[DFT (r2SCAN)] cubic K₂SiF₆, -1.5% [111] uniaxial strain: ε(0) = 4.9
[DFT (r2SCAN)] elpasolite Cs₂LiLaCl₆, sheared by +0.75% between the [001] and [110] axes: ε(0) = 10.0
[DFT (PBEsol)] ordered Mg₀.₅Cd₀.₅Te in I4̄2d, tetragonal: ε(0) = 9.5
[DFT (PBEsol)] NaCl-type CaSe: ε(0) = 12.0; vs expt.: static permittivity 7.8
[PBE+D3] rock salt MgS in Fm3̄m, cubic, biaxially strained by +3% in the (001) plane: ε(0) = 20.8; vs expt.: unstrained MgS (rock salt, Fm-3m): static permittivity 11
[DFT (PBE)] GaAl₂PAs₂ in P3m1, trigonal, +1.5% strain along the [0001] axis, no transverse cell relaxation (remark: doubtful): ε(0) = 12.7
[DFT (PBEsol)] MgCd2ZnSe4 in P3m1 (remark: doubtful): ε(0) = 9.8
[DFT (PBEsol)] 8H-ZnS in P63mc, -4.5% biaxial strain in the (0001) plane, other dimensions held: ε(0) = 8.2; vs expt.: unstrained ZnS (ZnS type): static permittivity 8.3
[DFT (PBEsol)] insoluble anhydrite (CaSO₄), biaxially strained by -0.8% in the (001) plane: ε(0) = 6.9; vs expt.: unstrained CaSO4 (anhydrite, Cmcm): static permittivity 6.3
[DFT (PBEsol)] AlBN₂ in Pmc2₁, orthorhombic, +3% [100] uniaxial strain: ε(0) = 12.4
[DFT (PBE)] ordered Hf₀.₅Zr₀.₅O₂ in P4̄m2, tetragonal (remark: doubtful): ε(0) = 137.8; vs expt.: Hf0.5Zr0.5O2 (orthorhombic Pca2_1 (ferroelectric), Pca21): static permittivity 32 (film, 10 nm, 300 K, capacitance-electric field measurement)
[DFT (PBE)] BaLaGaO4 in I4mm, +3% uniaxial strain along [001]: ε(0) = 35.9
[DFT (PBE)] CaMgF4 in Cmmm, +3.6% uniaxial strain along [100]: ε(0) = 6.3
[DFT (PBE)] ordered Si₀.₅Ge₀.₅O₂ in Pmn2₁, orthorhombic: ε(0) = 13.5
[DFT (PBE)] KO₃Br in R3m, rhombohedral, +2.4% [11̄00] uniaxial strain: ε(0) = 7.1; vs expt.: unstrained KO3Br (R3m): static permittivity 7.3 (295 K, dielectric measurement at 2 MHz)
[DFT (r2SCAN)] RbLaS₂ in R3̄m, rhombohedral: ε(0) = 11.9
[DFT (PBEsol)] Cs₂LiBiBr₆ in Fm3̄m, cubic, -1% [111] uniaxial strain: ε(0) = 16.0
[DFT-LDA] Sr2ZrTiO6 in Fm-3m: ε(0) = 326.5
[DFT (PBEsol)] ordered Sn₀.₅Si₀.₅O₂ in I4̄, tetragonal: ε(0) = 5.0
[DFT (PBEsol)] ordered Mg₀.₅Hg₀.₅S in P4̄m2, tetragonal, biaxially strained by -3.6% in the (001) plane (remark: doubtful): ε(0) = 12.9
[DFT (PBE)] BC₂N in Pmm2, orthorhombic, +4.5% strain along the [010] axis, no transverse cell relaxation: ε(0) = 8.2
[DFT (PBEsol)] ordered HfSn₀.₅Ge₀.₅O₄ in Immm, orthorhombic, -1.2% [100] uniaxial strain: ε(0) = 18.6
[DFT (PBEsol)] GaP in R3̄m, rhombohedral (remark: doubtful): ε(0) = 13.8; vs expt.: GaP (cubic, F-43m): static permittivity 11
[RPBE+D3] griceite (LiF), +1% biaxial strain in (001), no Poisson relaxation: ε(0) = 13.9; vs expt.: unstrained LiF (Fm-3m): static permittivity 9.01 (tabulated)
[DFT (PBEsol)] anatase-type SnO₂: ε(0) = 9.6; vs expt.: SnO2 (P42/mnm): static permittivity 12.5
[DFT-LDA] CaFCl in P4/nmm, tetragonal: ε(0) = 9.4
[DFT (PBE)] Föppl-structure LiO, -0.8% [112̄0] uniaxial strain: ε(0) = 10.0
[DFT (PBEsol)] w-BN in P6₃mc, hexagonal, +1.5% biaxial strain in (101̄0), no Poisson relaxation: ε(0) = 7.0; vs expt.: unstrained BN (cubic): static permittivity 7.1 (polycrystal, 298 K, hot-pressed compact of crystallites, infrared reflectivity oscillator analysis)
[DFT (PBEsol)] ordered In₀.₅Al₀.₅N in P3m1, trigonal (remark: doubtful): ε(0) = 11.0
[DFT (PBE)] ordered AlP₀.₅As₀.₅ in P4̄m2, tetragonal, biaxially strained by -1.2% in the (001) plane: ε(0) = 10.9
[DFT (PBEsol)] ordered In₀.₂₅Al₀.₇₅N in P3m1, trigonal, biaxially strained by -1.5% in the (0001) plane (remark: doubtful): ε(0) = 9.6
[DFT (PBE)] PbMgSSe in P3m1, trigonal (remark: doubtful): ε(0) = 44.2